Computed values

Calculations on Ti4Co2O [Fd-3m] with r2SCAN meta-GGA yield a compression modulus of 183 GPa. Measurements on it find a bulk modulus of 192 GPa (powder, 295 K, synchrotron XRD to 55.8 GPa).

With GGA-PBEsol, we obtain for Sc2Ti13Re4Os2B18 [Cmmm] a compression modulus of 245 GPa.

Calculations on L12 VCo₃ with GGA-PBEsol yield a compression modulus of 280 GPa.

With r2SCAN meta-GGA, we obtain for TiTaC [Pnma] a compression modulus of 223 GPa.